monoclinic silver tungsten oxide (P21/c, no. 14), spin-paired calculation by r²SCAN => calculated least direct gap 2.19 eV; vs experiment: Ag2WO4 (Fd-3m): band gap 3.21 eV (powder, diffuse reflectance)